DFT results

* CuPt3Al8 (Pm-3m): DFT-PBEsol V/N 17 Å3/atom
* hexagonal rubidium iodide RbI (P6₃/mmc): HSEsol V/N 49 Å3/atom; vs observed: RbI (Fm-3m): volume 49.21 Å³/atom (diffraction)
* cubic calcium gold arsenide Ca₂AuAs (Fm3̄m): DFT-HSE06 V/N 24 Å3/atom
* hexagonal intermetallic Ni₂Co₃Pd (P6̄m2), (112̄0) plane strained biaxially by -1%: DFT-HSE06 (remark: doubtful: the run may have ended in a false, metastable or unconverged electronic or spin state) V/N 12 Å3/atom
* cubic aluminum nitride AlN (F4̄3m), +4.5% uniaxial strain parallel to [001]: PET-MAD-S 1.6 (machine-learned potential) V/N 11 Å3/atom; vs observed: unstrained AlN (P63mc): volume 10.43 Å³/atom (diffraction)
* LaZnSi (P-6m2): OFR2 V/N 22 Å3/atom
* Ti2Co2Cu (Immm): vdW-DF3-opt1 V/N 13 Å3/atom
* orthorhombic titanium tungsten niobium carbide TiW₂NbC₄ (Pmm2): DFT (LDA) V/N 10 Å3/atom
* orthorhombic Ag₂Ba₂PAs (Amm2): DFT-PBEsol V/N 26 Å3/atom
* cubic intermetallic NiAl₂ (Fm3̄m): DFT-PBEsol V/N 15 Å3/atom
* tetragonal manganese sulfide MnS (I4̄m2): MACE-MPA-0 (machine-learned potential) (remark: doubtful) V/N 23 Å3/atom; vs observed: MnS (F-43m): volume 21.95 Å³/atom (diffraction)
* orthorhombic intermetallic RuCuAl (Fmmm): SevenNet-0 (machine-learned potential) (remark: doubtful: it relaxed to a cell whose proportions differ from the given one's by over 8%) V/N 14 Å3/atom